DFT results

When KSrCO3F (space group P-6m2) is calculated with HSE06@PBE, the theoretical VBM–CBM gap is 5.85 eV. In the lab, KSrCO3F (P-6m2) shows an optical gap of 6.36 eV (single crystal, UV transmission cut-off wavelength).
We ran DFT (r2SCAN) on Ge5Si3 (space group Cm) and found that its cell length a is 14.65 angstrom, its cell length b is 3.928 angstrom, its c-axis lattice parameter is 6.797 angstrom, its D_calc is 4.289 g/cm³, its average nearest-neighbor distance is 2.392 angstrom and its angle β between the conventional lattice vectors a and c is 117.6 °.
We ran DFT (PBE) on SSn3Te2 (space group P-3m1) (remark: without LO-TO splitting) and found that its top zone-centre optical mode is 172 cm-1.
We ran PBE0 on Pb2ScBiO6 (space group P4/mmm) (at 6 GPa) and found that its theoretical VBM–CBM gap is 1.75 eV.
We ran PET-OMat-S (machine-learned potential) on SnC (space group P63mc) and found that its frequency of the lowest Γ-point optical mode (negative values denote imaginary frequencies) is 78.81 cm-1.
When Cd3S5Zn2 (space group I4/mmm) is calculated with DFT (PBEsol), the frequency of the lowest Γ-point optical mode (negative values denote imaginary frequencies) is -90.34 cm-1.
We ran MS2 on gallium (space group Cmce) ((001) in-plane biaxial strain of -2.4%) and found that its electronic DOS in a window of about ±0.2 eV centered on the Fermi energy is 0.198 states/eV per atom.
When lithium scandium tetrafluoride (space group R-3m) is calculated with DFT (PBE), the B0 is 70 GPa.
We ran DFT (PBE) on HfO8Sn3 (space group C2/m) (in the HfTi3O8 lattice) and found that its average nearest-neighbor distance is 2.017 angstrom and its average nearest-neighbor distance at the 6-coordinate Sn site is 2.020 angstrom.
When Ba2O6TiZr (space group P4mm) is calculated with HSEsol, the theoretical VBM–CBM gap is 3.86 eV. Experimentally, Ba2O6TiZr (alloy, Pm-3m) has a band gap of 3.3 eV (diffuse reflectance).
We ran DFT (LDA) on Co2NiTe4 (space group Fd-3m) and found that its electronic DOS in a window of about ±0.4 eV centered on the Fermi energy is 0.439 states/eV per atom, its Voigt–Reuss–Hill shear modulus is 44.33 GPa, its Hill Young's modulus EH is 116.7 GPa, its elastic modulus C11 is 171.4 GPa, its elastic modulus C12 is 73.57 GPa and its elastic modulus C44 is 41.50 GPa.
We ran DFT (PBEsol) on tausonite (strontium titanate) ((001) in-plane biaxial strain of +4.5%) and found that its frequency of the lowest Γ-point optical mode (negative values denote imaginary frequencies) is -278.7 cm-1.
We ran DFT (PBEsol) on FeCo7 (space group P4/mmm) and found that its D_calc is 9.252 g/cm³, its average nearest-neighbor distance is 2.445 angstrom, its cell length a is 3.472 angstrom, its c-axis lattice parameter is 6.975 angstrom and its average nearest-neighbor distance at the 12-coordinate Fe site is 2.471 angstrom.
We ran PET-OMat-S (machine-learned potential) on Se7TeZn8 (space group R3m) (uniaxial strain ∥ [0001]: +1.5%) and found that its atomic volume is 24.6 Å³/atom.
When Ba2AlTaO6 (space group P4/mmm) is calculated with MS2, the hole conductivity effective mass (directional harmonic mean) is 1.424 mₑ.
When a sheet of Hf2Zr3S10 (-1.2% biaxial strain in its plane) is calculated with DFT (r2SCAN), the IP is 6.69 eV.
We ran DFT (PBEsol) on monoclinic LiO2Y (space group P21/c) (uniaxial strain ∥ [010]: -2.4%) and found that its electron effective mass is 0.48 mₑ.
When AuCuSn8 (space group C222) is calculated with DFT (PBEsol), the atomic volume is 24.1 Å³/atom.
When Pd3In5Al (space group P3m1) is calculated with MACE-MPA-0 (machine-learned potential), the frequency of the lowest Γ-point optical mode (negative values denote imaginary frequencies) is 39.68 cm-1.
We ran LDA (VWN) on AuBi4 (space group Ccce) (on the lattice of AuSn4) (remark: doubtful) and found that its electronic DOS in a window of about ±0.2 eV centered on the Fermi energy is 0.493 states/eV per atom.
When silica (space group P1) ((001) biaxial strain, ε∥ = +1%, ε⊥ = 0) is calculated with non-SCC DFTB (tight binding), the total energy per atom referenced to zero strain is 1.462 meV/atom and the average in-plane stress (σxx + σyy)/2 (tensile > 0) is 1.447 GPa.
We ran DFT (r2SCAN) on indium (space group I4/mmm) (remark: doubtful) and found that its atomic volume is 26.6 Å³/atom. Experimentally, In (I4/mmm) has a volume of 26.02 Å³/atom (diffraction).
We ran DFT (PBEsol) on zirconium diselenide (space group Fm-3m) and found that its mean Fermi speed is 3.345 10⁵ m/s.
We ran GLLB-SC on Pb2ZrHfO6 (space group P4/mmm) (at 9 GPa) and found that its theoretical direct band gap is 4.616 eV.
When Hf2TiVO8 (space group P-42m) (on the lattice of Hf2ZrTiO8) is calculated with PBEsol+U, the net magnetization is 0.08 μB per atom.
We ran DFT (PBE) on V2STe2 (space group P3m1) (-1.2% biaxial strain in the (0001) plane) and found that its cell length a is 3.772 angstrom, its c-axis lattice parameter is 8.881 angstrom, its D_calc is 5.906 g/cm³, its average nearest-neighbor distance is 2.504 angstrom, its d_min(V–first shell) is 2.178 angstrom and its longest center-to-vertex distance in the V coordination polyhedron is 2.721 angstrom.
When delta1-molybdenum mononitride ((0001) in-plane biaxial strain of +1.6%) is calculated with DFT (LDA), the atomic volume is 10.0 Å³/atom. As measured, unstrained MoN (P63mc) has a volume of 10.01 Å³/atom (diffraction).
We ran DFT (PBEsol) on Al5Bi2In3P2Sb4 (space group Cm) and found that its average nearest-neighbor distance at the 4-coordinate Bi site is 2.749 angstrom.
When HgS2Zn (space group P3m1) (pressurized to 3 GPa) is calculated with HSE06@PBE, the theoretical direct band gap is 1.548 eV.
When Br2CuO2Sr2 (space group I4/mmm) (uniaxial ε_[001] = +2.25%, ε⊥ = 0) is calculated with r2SCAN+D3(BJ), the electronic DOS in a window of about ±0.2 eV centered on the Fermi energy is 0.120 states/eV per atom, the total energy per atom referenced to zero strain is 0.632 meV/atom and the axial stress under uniaxial loading (tensile positive) is 0.566 GPa.
We ran DFT (PBE) on As3Ga4P (space group R3m) and found that its cell length a is 4.021 angstrom, its c-axis lattice parameter is 39.39 angstrom, its D_calc is 4.827 g/cm³ and its average nearest-neighbor distance is 2.446 angstrom.
We ran PBE0@PBE on CdZn3S3Se (space group Cm) and found that its theoretical direct band gap is 3.193 eV.